First-principles data

| compound | space group | system | theory | remark | result | expt. |
|---|---|---|---|---|---|---|
| Hf4Si6Ta5Zr | P3 | (0001) in-plane biaxial strain of +3.6% | GGA-PBEsol | - | cell volume per atom 17.9 Å3/atom | - |
| MgO2Sn | Pmc2_1 | - | GGA-PBEsol | - | heat of formation -1.96 eV per atom | - |
| TiW2 | Cmmm | - | MACE-MPA-0 (machine-learned potential) | - | cell volume per atom 16.1 Å3/atom | - |
| NiSiV | F-43m | - | MACE-MPA-0 (machine-learned potential) | - | isotropic shear modulus μ (Hill approximation) 61.03 GPa; Hill Young's modulus E_H 163.3 GPa; C11 228.8 GPa; C12 136.9 GPa; C44 73.82 GPa; ν_H 0.338 | - |
| TaTe4W | - | nanosheet, in-plane strain: -1%, biaxial | GGA-PBEsol | - | nearest-neighbor distance averaged over all atoms 2.733 Å; distance between the outermost atomic planes 3.858 Å; distance from tungsten to the closest atom in its first coordination shell 2.720 Å; longest W bond length in the first coordination shell 2.736 Å | - |
| In3Ga2ScN6 | P3m1 | - | PET-OMAD-S (machine-learned potential) | without LO-TO splitting | top zone-centre optical mode 656 cm⁻¹ | - |
| O6SbY3 | R3 | - | GGA-PBEsol | doubtful | average electron effective mass 1.70 mₑ | - |
| Ga4Te2SeS | - | sheet, +1% uniaxial strain along a shortest lattice vector | GGA-PBE | doubtful | electron affinity 4.06 eV | - |
| K2NiF4-type Ba2O4Ru | - | - | SevenNet-0 (machine-learned potential) | - | cell volume per atom 15.9 Å3/atom | - |
| anatase-type SnO2 | I41/amd | - | GW (G₀W₀@PBE) | - | calculated energy gap 3.12 eV | SnO2 (phase not stated): band gap = 3.6 eV (bulk, approximate) |
| BN | Fmm2 | -3% uniaxial strain along [010] | GFN1-xTB (tight binding) | - | energy difference ΔE with respect to the unstrained lattice 0.323 meV per atom; stress along the uniaxial loading direction (positive for tension) -0.400 GPa | - |
| N3NbTaV | P3m1 | - | PET-OMAD-S (machine-learned potential) | - | bulk modulus K 310 GPa | - |
| Ag2MoO6Re | R-3 | - | MACE-MPA-0 (machine-learned potential) | - | bulk modulus K 150 GPa | - |
| Mg2Sn | Fm-3m | on the lattice of Mg2Pb | GGA-PBE | - | mean density of states in a window of roughly ±0.2 eV centred on E_F 0.104 states/eV per atom | - |
| AuCu3-type Ga3Lu | - | +1.5% strain applied along the [111] axis | GGA-PBE | - | cell parameter a 4.227 Å; density 8.449 g/cc; nearest-neighbor distance averaged over all atoms 2.971 Å; distance from gallium to the closest atom in its first coordination shell 2.971 Å; longest Ga bond length in the first coordination shell 3.007 Å; strain averaged over the two transverse directions -0.322 % | unstrained Ga3Lu (cubic AuCu3-type, Pm-3m): a = 4.19 Å (powder X-ray diffraction) |
| ordered HfGe0.5Si0.5O4 | Cmm2 | - | GGA-PBEsol | without LO-TO splitting | top zone-centre optical mode 835 cm⁻¹ | - |